Computed values

Q: What does PBE0@PBE give for the (110) surface of rock-salt SrS [Fm-3m] (8.6 Å film)?
A: The calculated smallest direct gap is 3.864 eV.
When bulk SrS (NaCl structure, Fm-3m) is measured, the smallest direct gap is 4.83 eV (2 K, at X).

Q: What does LDA give for ordered W0.5Mo0.5B2 [R3m, no. 160]?
A: The lattice constant a is 2.978 Å and the lattice constant c is 20.71 Å.

Q: What does LDA give for the (10-10) surface of NiAs-type VP [P63/mmc] (10.9 Å film)?
A: The magnetic moment is 0.00 μB/atom.

Task: estimate the PBEsol result for Y3Sc3FeSb2 [Amm2].
Answer: density of states within about 0.4 eV of the Fermi level 1.001 states/eV per atom

Task: estimate the PBE+D3(BJ) result for a sheet of tolbachite (CuCl2) [C2/m] (1 layer).
Answer: largest spin moment on one atom 0.499 μB

Q: What does PBEsol give for SrZn2P2 [C2/m, no. 12]?
A: The volume is 19.9 Å³/atom.

Q: What does PBEsol give for the (110) surface of CsCl-type RuTi (t_film = 8.6 Å)?
A: The work function is 4.64 eV.

Task: estimate the LDA result for L12 Au3Li (remark: doubtful).
Answer: density of states within about 0.2 eV of the Fermi level 0.249 states/eV per atom

Task: estimate the PBE result for the (001) surface of PdF2 [Pa-3] (10.5 Å film) (remark: doubtful: the cells may differ in a second way, such as a distortion that only some of them made, so their differences needn't come from the stated change).
Answer: ionization potential 6.44 eV

Task: estimate the r2SCAN result for the (110) surface of zinc-blende gallium mononitride [F-43m, no. 216] (t_film = 11.1 Å).
Answer: calculated band gap 1.93 eV
In experiments on bulk GaN (zinc-blende, F-43m), the band gap is 3.27 eV (approximate value).

Q: What does LDA give for the (100) surface of SnGeSi [C2/m, no. 12] (12.4 Å slab, dangling bonds saturated with H)?
A: The electron affinity is 4.16 eV.

Q: What does SevenNet-0 (machine-learned potential) give for a neutral tin vacancy in ZrSnTe [P4/nmm, no. 129] (24-site supercell, all Δμ = 0 relative to the elemental phases)?
A: The formation energy is 0.44 eV.

Q: What does rev-vdW-DF2 give for the neutral hydrogen interstitial in hexagonal close-packed elemental ruthenium (supercell size: 36 atoms)?
A: The density of states within about 0.4 eV of the Fermi level is 0.761 states/eV per atom.

Task: estimate the r2SCAN result for Pt2Si [I4/mmm] (remark: doubtful: it includes the strain energy of another functional's geometry).
Answer: formation energy -0.74 eV/atom
When it is measured, the formation enthalpy is -190 kJ/mol (298.15 K, calorimetry).

Q: What does PBEsol give for a neutral H interstitial in RuIn2 [Fddd] (24-atom cell)?
A: The density of states within about 0.4 eV of the Fermi level is 0.313 states/eV per atom.

Q: What does Stillinger-Weber (force field) give for the (11-20) surface of ordered Cd0.2Zn0.8S [R3m, no. 160] (t_film = 7.7 Å)?
A: The surface energy is 1.11 J/m2.

Q: What does PBE give for the (110) surface of Sc3InN4 [P4/mmm] (9.1 Å film)?
A: The ionization potential is 3.93 eV.

Task: estimate the PBE+D3(BJ) result for a bromine-on-sulfur substitution in Sb2STe2 [R3m, no. 160] (1 out of 7) (remark: doubtful).
Answer: substitution energy -0.18 eV

Task: estimate the LDA result for N substituting for O (4-fold site) in monoclinic HfO2 [P21/c] (12.5% N).
Answer: net spin moment of the cell 1 μB and largest spin moment on one atom 0.240 μB

Q: What does RPBE give for Cl substituting for Te in WTiS2Te2 [P-6m2] (25% Cl)?
A: The density of states within about 0.4 eV of the Fermi level is 0.443 states/eV per atom, the spin polarisation near the Fermi level is -9.63 %, the net spin moment of the cell is 1.011 μB and the largest spin moment on one atom is 0.541 μB.

Task: estimate the LDA result for the (11-20) surface of wurtzite InSb [P63mc] (4.7 Å film).
Answer: ionization potential 5.12 eV
Experimentally, InSb (F-43m) has an ionisation energy of 4.8 eV (photoemission threshold).

Task: estimate the PBE result for the (100) surface of tantalum monoarsenide [I41md, no. 109] (t_film = 3.4 Å) (remark: doubtful: the gap is so narrow that the bands may be crossed or inverted).
Answer: calculated smallest direct gap 0.147 eV

Task: estimate the SevenNet-l3i5 (machine-learned potential) result for the (001) surface of W2MoSi6 [C222, no. 21] (t_film = 6.6 Å).
Answer: surface energy 1.39 J/m2

Task: estimate the HSE06 result for the (110) surface of Cu4OSe [P-43m, no. 215] (t_film = 13.2 Å).
Answer: electron affinity 4.45 eV

Task: estimate the r2SCAN result for a neutral boron vacancy (next to 3 As and 1 Sb) in B2SbAs [R3m, no. 160] (32-site supercell, all Δμ = 0 relative to the elemental phases) (remark: doubtful).
Answer: formation energy 1.62 eV

Task: estimate the PBEsol result for the (11-20) surface of 2H-copper scandium oxide [P63/mmc, no. 194] (t_film = 6.4 Å).
Answer: surface energy 1.05 J/m2

Q: What does rev-vdW-DF2 give for ScFeCl6 [R3]?
A: The formation energy is -1.56 eV/atom.

Q: What does PBE give for RuWO5 [Amm2, no. 38] (biaxially strained by +0.75% in the ordered crystal's own (100) plane) (remark: doubtful: the average over energy may be far from the value at the Fermi level itself, and can even change the other way)?
A: The density of states within about 0.4 eV of the Fermi level is 0.253 states/eV per atom.

Q: What does LDA give for the (11-20) surface of Pb3SSeTe [P3m1, no. 156] (t_film = 6.4 Å)?
A: The ionization potential is 4.71 eV.

Task: estimate the r2SCAN result for F substituting for O (next to 4 Mg and 2 Zn) in Mg5ZnO6 [C2/m] (1 in 12).
Answer: substitution energy 2.07 eV

Q: What does PBEsol give for the (100) surface of In2TeS [Pmn21] (8.5 Å film)?
A: The electron affinity is 4.21 eV.

Q: What does PBEsol give for barium hafnium sulfide [I4/mcm, no. 140]?
A: The calculated widest gap near the Fermi level is 1.184 eV and the calculated gap between filled and empty levels is 1.184 eV.